Li on the Ag site in tetragonal AgAu₂InSb₂ in P4̄m2, No. 115 (1 in 4) was studied in HSE, where its near-Fermi-level density of states (DOS, window half-width ≈ 0.4 eV) equals 0.284 states/eV per atom.
A neutral Zn-on-Ga antisite defect (site 1 of 5) in tetragonal Ca₂ZnGa₇ in P4̄m2, No. 115 (30-atom cell) was studied in GGA-PBEsol, where its near-Fermi-level density of states (DOS, window half-width ≈ 0.4 eV) equals 0.259 states/eV per atom.
tetragonal V₂NiCu in P4/mmm, No. 123 was studied in HSE, where its near-Fermi-level density of states (DOS, window half-width ≈ 0.4 eV) equals 0.662 states/eV per atom.
CuAu-type NiPt was studied in GGA-PBEsol, where its near-Fermi-level density of states (DOS, window half-width ≈ 0.4 eV) equals 1.508 states/eV per atom, its near-E_F spin polarization equals -32.41 % and its max. atomic spin moment m_s equals 0.703 Bohr magnetons. When Ni0.5Pt0.5 (alloy, Fm-3m) is measured, the ordered moment is 0.28 μB (for Ni, magnetic diffuse neutron scattering).
A neutral Mg-on-Sc antisite defect (next to 12 Fe, 1 Mg and 3 Sc) in rhombohedral MgSc₃Fe₈ in R3m, No. 160 (36-atom cell) was studied in r2SCAN+rVV10, where its near-Fermi-level density of states (DOS, window half-width ≈ 0.4 eV) equals 0.789 states/eV per atom, its near-E_F spin polarization equals -52.95 %, its total magnetic moment per cell equals 49.03 Bohr magnetons and its max. atomic spin moment m_s equals 2.635 Bohr magnetons.
A neutral Pt interstitial in orthorhombic ScPtGe in Pnma, No. 62 (24-atom cell) was studied in r2SCAN+SOC, where its near-Fermi-level density of states (DOS, window half-width ≈ 0.4 eV) equals 0.328 states/eV per atom.
Within LDA+SOC, tetragonal ZrTa₂WC₄ in I4̄m2, No. 119 is found to have a near-Fermi-level density of states (DOS, window half-width ≈ 0.4 eV) of 0.374 states/eV per atom.
orthorhombic molybdenum diphosphide in Cmc2₁, No. 36 was studied in HISS, where its near-Fermi-level density of states (DOS, window half-width ≈ 0.4 eV) equals 0.114 states/eV per atom.
Within HSE, triclinic Fe₂Pd₅ in P1̄, No. 2 (remark: doubtful: the cells may be in different spin or electronic states, so their differences needn't come from the stated change) is found to have a near-Fermi-level density of states (DOS, window half-width ≈ 0.4 eV) of 0.367 states/eV per atom, a near-E_F spin polarization of -45.65 % and a max. atomic spin moment m_s of 3.735 Bohr magnetons.
tetragonal Ba₂Pd₄Sn₃Bi in P4̄m2, No. 115 was studied in GGA-PBEsol, where its near-Fermi-level density of states (DOS, window half-width ≈ 0.4 eV) equals 0.528 states/eV per atom.
Mn on the Cr site (site 2 of 4) in trigonal Ta₃WCr₈ in P3m1, No. 156 (1 in 24) was studied in r2SCAN+SOC, where its near-Fermi-level density of states (DOS, window half-width ≈ 0.4 eV) equals 1.010 states/eV per atom.
Within LDA, a neutral Mg interstitial in monoclinic SrMg₈Zn₄ in C2/m, No. 12 (26-atom cell) is found to have a near-Fermi-level density of states (DOS, window half-width ≈ 0.4 eV) of 0.362 states/eV per atom.
Within r²SCAN, a neutral vacant Zr site (14-fold site) in tetragonal ScZr₂Fe in P4mm, No. 99 (32-atom cell) is found to have a near-Fermi-level density of states (DOS, window half-width ≈ 0.4 eV) of 0.883 states/eV per atom.
Sc substituting for Cu in CaCu2O3 in Pmmn (25% Sc) was studied in LDA (remark: doubtful), where its near-Fermi-level density of states (DOS, window half-width ≈ 0.4 eV) equals 0.228 states/eV per atom.
orthorhombic TiTa₄NbC₆ in Pmm2, No. 25 was studied in r²SCAN, where its near-Fermi-level density of states (DOS, window half-width ≈ 0.4 eV) equals 0.310 states/eV per atom.
tetragonal Mg₄YPt₂ in P4₂/mnm, No. 136 was studied in rev-vdW-DF2, where its near-Fermi-level density of states (DOS, window half-width ≈ 0.4 eV) equals 0.502 states/eV per atom.
In on the Al site (next to 3 Ag, 6 Al and 3 Cu) in rhombohedral Ag₂CuAl₄ in R3m, No. 160 (1 in 16) was studied in r²SCAN, where its near-Fermi-level density of states (DOS, window half-width ≈ 0.4 eV) equals 0.319 states/eV per atom.
Within LAK, rhombohedral Al₈AsP₃Sb₄ in R3̄m, No. 166 is found to have a near-Fermi-level density of states (DOS, window half-width ≈ 0.4 eV) of 0.316 states/eV per atom.
Within r²SCAN, a neutral Rh-on-Mg antisite defect (next to 3 Ag, 4 Au, 6 Mg and 1 Rh) in rhombohedral Mg₄RhAu₂Ag in R3̄m, No. 166 (32-atom cell) is found to have a near-Fermi-level density of states (DOS, window half-width ≈ 0.4 eV) of 0.373 states/eV per atom.
A neutral Ga-on-Al antisite defect (next to 1 As and 5 P) in triclinic GaAl₆P₃As₄ in P1̄, No. 2 (28-atom cell) was studied in HSE, where its near-Fermi-level density of states (DOS, window half-width ≈ 0.4 eV) equals 0.306 states/eV per atom.
A neutral Ga interstitial in triclinic La₈AgGa₂ in P1̄, No. 2 (33-atom cell) was studied in OFR2 (remark: doubtful: the average over energy may be far from the value at the Fermi level itself, and can even change the other way), where its near-Fermi-level density of states (DOS, window half-width ≈ 0.4 eV) equals 1.052 states/eV per atom.
Within BEEF-vdW, Al on the Ni site in tetragonal nickel chromite (1 in 4) (remark: doubtful: the cells may be in different spin or electronic states, so their differences needn't come from the stated change) is found to have a near-Fermi-level density of states (DOS, window half-width ≈ 0.4 eV) of 0.464 states/eV per atom, a near-E_F spin polarization of 53.11 %, a total magnetic moment per cell of 20.53 Bohr magnetons and a max. atomic spin moment m_s of 2.780 Bohr magnetons.
Within GGA-PBEsol, rhombohedral InSbS₂ in R3̄m, No. 166 is found to have a near-Fermi-level density of states (DOS, window half-width ≈ 0.4 eV) of 0.171 states/eV per atom.
Within GGA-PBEsol, W on the Ni site in tetragonal FePt₂Ni in P4/mmm, No. 123 (1 in 8) is found to have a near-Fermi-level density of states (DOS, window half-width ≈ 0.4 eV) of 0.965 states/eV per atom, a near-E_F spin polarization of -52.31 %, a total magnetic moment per cell of 34.07 Bohr magnetons and a max. atomic spin moment m_s of 3.147 Bohr magnetons.